Li3BP2O8 (P-1): calculated and measured properties

### Volume
| source | value | notes |
|---|---|---|
| experiment | 9.97 Å³/atom | 293 K, diffraction |
| r²SCAN | 9.96 Å³/atom | calculated |

### Density
| source | value | notes |
|---|---|---|
| experiment | 2.637 g/cm³ | triclinic, X-ray density |
| r²SCAN | 2.64 g/cm³ | calculated |